DFT results

[r2SCAN] AlFeLa2O6 in P4/mmm, tetragonal, at 20 GPa (remark: doubtful): magnetic moment = 0.23 μB/atom
[r2SCAN] Ga2HgS4 in I-4, tetragonal, same cell size and shape as HgGa2Se4: avg. NN distance rNN = 2.376 Å, mean distance d_avg of the 3 nearest atoms from the S site = 2.438 Å
[PBEsol] HfO4Si in Fmmm, orthorhombic: mean atomic volume = 23.5 Å3/atom [lab value: HfO4Si (I41/amd): volume = 10.73 Å³/atom (diffraction)]
[PBE+U] Ca4AuMnO6 in Cmcm: magnetic moment = 0.33 μB/atom
[PBEsol] Al2AsSb in P3m1, trigonal: electron effective mass m* = 0.10 m₀
[MACE-MPA-0 (machine-learned potential)] CdPb3Sn2Te6 in Amm2, orthorhombic, -3% equibiaxial strain in (100): ΔE vs. the undeformed cell = 20.15 meV atom⁻¹, mean in-plane stress σ∥ (positive = tensile) = -3.527 GPa
[PBEsol] m-O2Zr: cell length a = 5.131 Å, lattice parameter b = 5.215 Å, unit cell dimension c = 5.297 Å, ρ = 5.856 g/cm³, avg. NN distance rNN = 2.084 Å, angle β between the conventional lattice vectors a and c = 99.58 ° [lab value: a = 5.147, b = 5.205, c = 5.319 Å (powder XRD, on the paper's own axes), density = 5.73 g/cm³ (monoclinic)]
[LDA] B2CrW in Amm2, orthorhombic: mean atomic volume = 9.1 Å3/atom
[SevenNet-l3i5 (machine-learned potential)] CuLiNa2Se2 in P-6m2, hexagonal, +0.5% equibiaxial strain in (0001): lowest q = 0 optical phonon frequency ν_opt (minus sign if imaginary) = 44.15 1/cm
[PBE] S2W, atomically thin sheet: electron affinity (EA) = 3.87 eV
[SevenNet-0 (machine-learned potential)] Se2V, atomically thin sheet, in-plane εxx = εyy = +2%: ΔE vs. the undeformed cell = 4.157 meV atom⁻¹, average in-plane stress (tensile positive) = 0.987 N/m
[SCAN] Hf2N4TaTi in P2/m, monoclinic, same cell size and shape as Hf2TiVN4: average DOS within approximately ±0.2 eV of the Fermi level = 0.359 states/eV per atom
[MACE-MPA-0 (machine-learned potential)] AlGa2GdO6 in Cm, monoclinic (remark: without LO-TO splitting): top zone-centre optical mode = 745 1/cm
[PBE] HfS2, sheet, +2% uniaxial strain along a shortest lattice vector: ΔE vs. the undeformed cell = 3.381 meV atom⁻¹, 2D uniaxial stress σ (positive in tension) = 1.464 N/m
[PET-OMAD-S (machine-learned potential)] zinc-blende SZn in F-43m, cubic: mean atomic volume = 19.2 Å3/atom [lab value: volume = 19.09 Å³/atom (diffraction)]
[HSE06@PBE] Ga2Te3 in Cc: calculated minimum direct band gap = 1.201 eV